At the PBEsol level, CoZr2Si3 in P6_3/mmc shows an atomic volume of 14.3 A^3/atom. At the PBEsol level, Al4Ga2P5As in P3m1 shows a real part of the complex refractive index at 193 nm of 1.235, a 193 nm extinction coefficient of 2.758 and an isotropically averaged refractive index n(λ → ∞) of 3.055. According to HSE06, Cd2BaK2Te4 in C2/m has a calculated E_gap of 2.14 eV. At the PET-OMAD-S (machine-learned potential) level, Al4MgLi3 in P-4m2 shows a minimum optical phonon frequency ω_min at the Γ point (imaginary modes negative) of 162.8 cm⁻¹. At the HSE06 level, Al7InP2As6 in Pm shows an atomic volume of 22.9 A^3/atom. At the r²SCAN+D3(BJ) level, Zr2V2S5Se3 in Pm shows an average DOS within approximately ±0.4 eV of the Fermi level of 0.410 states/eV per atom, a spin polarization near the Fermi level of 77.89 % and a maximum atom-resolved spin moment of 1.314 μ_B. At the HISS level, Gd4BiSbC4 in P4/mmm shows an average DOS within approximately ±0.2 eV of the Fermi level of 0.236 states/eV per atom, a spin polarization near the Fermi level of -3.97 % and a maximum atom-resolved spin moment of 6.970 μ_B. At the WC level, H8N2ClF in F-43m (pressurized to 5 GPa) shows an electron effective mass m* of 0.43 mₑ. At the optPBE-vdW level, SbGaN2 in P-3m1 shows an atomic volume of 13.8 A^3/atom. According to HSE06+D3, C4H20Cl6Ir2O6 in P-1 (pressurized to 4 GPa) has an a-axis length of 6.733 Å, a unit cell dimension b of 7.233 Å, a unit-cell edge length c of 7.961 Å, a calculated density of 3.488 g/cm^3, an average nearest-neighbor distance ⟨d_NN⟩ of 1.272 Å and a shortest center-to-vertex distance in the Ir coordination polyhedron of 2.033 Å. As measured, C4H20Cl6Ir2O6 (P-1) has a = 7.144, b = 7.488, c = 8.636 Å (single crystal, 100 K, single-crystal X-ray diffraction, on the paper's own axes). According to PBEsol, Cu2O in Pn-3m (+4.5% shear deformation between [110] and [001]) has a calculated E_gap of 0.53 eV. When unstrained Cu2O (Pn-3m) is measured, the band gap is 2.1 eV (298 K). At the PET-OMAD-S (machine-learned potential) level, CdIn2SnAs3P in P1 shows an atomic volume of 27.4 A^3/atom. At the LDA level, TaYN2O in P4mm (in the LaTaN2O lattice) shows a calculated E_gap of 0.57 eV. As measured, unstrained TaYN2O (alloy, Pnma) has a band gap of 2.1 eV (diffuse reflectance). At the SCAN+rVV10 level, CrB3 in R-3m shows a heat of formation of -0.18 eV/atom. According to DD-PBE0, GaBr2 in C2/m (pressurized to 1.5 GPa) has a photon energy at which the absorption coefficient reaches 10 μm⁻¹ of 4.279 eV, an optical reflectance for 589 nm light of 12.44 %, a real part of the complex refractive index at 589 nm of 2.090, a 589 nm extinction coefficient of 0.000, a real part of the complex refractive index at 193 nm of 2.397 and a 193 nm extinction coefficient of 0.875. At the GFN1-xTB (tight binding) level, Ir8Ge in I4/mmm (biaxially strained by +1% in the (110) plane) shows an atomic volume of 14.0 A^3/atom. According to PET-OMat-S (machine-learned potential), Fe2RhIr5Zr8 in Cm has a heat of formation of -0.66 eV/atom. According to r2SCAN, Cu3SbTe4 in Pmm2 (Aem2 ordered phase) (remark: doubtful: it includes the strain energy of another functional's geometry) has a ΔE relative to the I-42m configuration of 49.38 meV/atom. According to PET-OMAD-S (machine-learned potential), BiZr in P2_13 (remark: without LO-TO splitting) has a top zone-centre optical mode of 179 cm⁻¹. At the HSE06 level, Cu2SiS2Te in Imm2 shows a calculated E_gap of 1.61 eV. At the LDA level, Ru8Ir in I4/mmm shows a calculated E_gap of 0.00 eV. According to PET-OMat-S (machine-learned potential), AlGa4B3P8 in Pmm2 has an incompressibility of 100 GPa. At the PBEsol level, Fe3Mn in R-3m (under uniaxial strain of +2.4% in the [0001] direction) shows a net magnetization of 1.80 μB per atom. According to r2SCAN, In4GaAsSb4 in R3m has a heat of formation of -0.22 eV/atom.